Simulation summary

formula & space group & system & experiment & functional & remark & total magnetic moment per atom [μB/atom] \\
\hline
CoPd3 & Cmmm & - & CoPd3 (alloy, Fm-3m): saturation moment per atom 0.85 μB (magnetic induction) & HISS & - & 0.81 \\
AsGaNi2O6 & R3 & lattice fixed to that of SbNi2GaO6 & - & vdW-DF-cx+U & - & 0.00 \\
wolframite nickel tungsten oxide & - & AFM ↑↓↑↓ & - & HSE06 & - & 0.00 \\
FePd9Ti2 & P4/mmm & [001]–[100] shear strain: +4.5% & - & HSE06 & - & 0.34 \\
CoPd7 & Fm-3m & - & - & WC & doubtful: the cell isn't fully relaxed & 0.52 \\
BrCo2Na5S4 & I4mm & - & - & LDA & - & 0.00 \\
F6OsPb & R-3m & - & - & LDA & - & 0.25 \\
BCu6Ti2 & Fm-3m & lattice fixed to that of Ti2Ir6B & - & LDA & - & 0.20 \\
CaMn2P2 & I4/mmm & AFM stacking of FM (110) layers & - & r2SCAN & - & 0.00 \\
Co4Ta2W3 & P-3m1 & lattice fixed to that of Ta2W3Mo4 & - & LDA & - & 0.74 \\
Fe4PdPt3 & C2/m & - & - & r2SCAN & - & 1.79 \\
alpha-nickel(II) molybdate & C2/m & ε_biax = +2.4% in the (001) plane & - & PBEsol & - & 0.33 \\
F2Fe2OSe2Sr2 & I4/mmm & AFM stacking of FM (101) layers & - & r2SCAN & - & 0.00 \\
AuMo2Se4 & Fd-3m & - & - & N12 & not the ground state & 0.26 \\
Mn3N2 & I4/mmm & +2% biaxial strain in the (001) plane & - & r2SCAN & not the ground state & 1.80 \\
O6ScTi2V & R3 & R3 configuration, 88% heteroatomic pairs & - & HSE06 & doubtful: the run may have ended in a false, metastable or unconverged electronic or spin state & 0.20 \\
chromium thiochloride & P3m1 & under 6 GPa pressure & - & HSE06 & - & 1.00 \\
Fe2NiW & P4/mmm & - & - & PBEsol+SOC & - & 0.41 \\
Ni4Pt7 & P-1 & ε_biax = -2% in the (010) plane & - & PBEsol & - & 0.38 \\
CaLaGdCu6 & P-6m2 & - & - & HISS & - & 0.85 \\
Ag2CoO2Se2Sr2 & I4/mmm & - & - & SOGGA11 & - & 0.26 \\
BaVO3 & P21/m & on the lattice of SrVO3 & - & AM05+U & - & 0.20 \\
CrNi3Pt4 & I4/mmm & - & - & r2SCAN & - & 0.81 \\
Fe5Pb & P4/mmm & spins ferromagnetic & - & r2SCAN & - & 2.30 \\